HSE06 run on Ca₃SiSe in Imma, #74 finished: computed smallest valence-to-conduction band gap at the same k-point = 0.921 eV
rev-vdW-DF2 run on orthorhombic silicon diselenide, +3% biaxial strain in the (100) plane finished: orientationally averaged effective hole mass (harmonic average) = 1.221 m₀, total energy per atom referenced to zero strain = 8.139 meV/atom, average in-plane stress (σ_xx + σ_yy)/2 (tensile > 0) = 1.593 GPa
PBEsol run on HfCrN₂ in P4/mmm, #123 finished: net spin moment = 0.72 Bohr magnetons per atom
PBEsol run on Sr₂FeTaO₆ in P4/mmm, #123, +2.25% shear strain between [100] and [001] finished: density of states within about 0.2 eV of the Fermi energy = 0.267 states/eV per atom, spin polarization near the Fermi level = -42.85 %, maximum site-projected spin moment = 3.035 μB, total energy per atom referenced to zero strain = 1.619 meV/atom, τ = 1.880 GPa
r2SCAN run on HfTiN2 in P-6m2, on the lattice of HfZrN2 (remark: doubtful) finished: ⟨v_F⟩ = 3.517 10⁵ m/s
r2SCAN run on NbAg in P4/nmm, #129, +1% biaxial strain in the (001) plane finished: strain component in the direction normal to (001) = -1.009 %
PBE run on PtAg₃Sn₄ in P2/m, #10 (remark: doubtful: it includes the strain energy of another functional's geometry) finished: formation energy from the elements = -0.10 eV per atom
r²SCAN+rVV10 run on Al₂InGaSe₆ in R3, #146 finished: computed energy band gap = 0.49 eV
vdW-DF-cx run on Pb₂TiRuO₆ in Pmm2, #25, +1.6% biaxial strain in the (001) plane finished: net spin moment = 0.04 Bohr magnetons per atom
PBE run on ScBiAl₂O₆ in P3̄m1, #164 finished: mean atomic volume = 11.9 A^3/atom
WC run on ZrMoCo₆ in Pmm2, #25 finished: computed energy band gap = 0.00 eV
PBEsol run on Fe5Co4Ni in R-3m, +0.75% biaxial strain in the (0001) plane finished: net spin moment = 2.11 Bohr magnetons per atom [experimental value: unstrained Fe5Co4Ni (alloy, Im-3m): saturation moment per atom 2.126 μB (300 K, VSM saturation at room temperature)]
PBE+rVV10L run on PbTi₂NbO₆ in P4/mmm, #123 finished: computed energy band gap = 0.00 eV
PBEsol run on V₂SbTe in P6̄m2, #187, on the lattice of Cr2SbTe finished: mean NN distance = 2.716 Å, average V-site bond length (8 nearest neighbors) = 2.761 Å
PBE run on chalcopyrite AgGaSe2 in I-42d, -3.6% biaxial strain in the (001) plane finished: computed smallest valence-to-conduction band gap at the same k-point = 0.236 eV [experimental value: unstrained AgGaSe2 (I-42d): band gap 1.7 eV (optical absorption edge)]
PET-MAD-S 1.6 (machine-learned potential) run on Hf₃TaC₄ in P4/mmm, #123 finished: formation energy from the elements = -1.04 eV per atom